DFT results

rock-salt RbH in Fm-3m, -0.75% biaxial strain in the (001) plane | GW (G0W0 from PBE) | calculated energy band gap: 5.11 eV [lab value: unstrained RbH (Fm-3m): band gap 4.91 eV (powder, optical transmission)]
Zr2Si in I4/mcm, +4.5% biaxial strain in the (001) plane | r2SCAN meta-GGA | mean density of states in a window of roughly ±0.2 eV centred on E_F: 0.387 states/eV per atom
KFe2S6 in Fd-3m | DFT (PBE) (remark: not the ground state) | average volume per atom: 20.9 Å³/atom
ScPO4 in I-4 | r2SCAN0 | calculated energy band gap: 7.84 eV [lab value: ScPO4 (I41/amd): optical gap 7.5 eV (powder, exciton peak in VUV luminescence excitation spectrum)]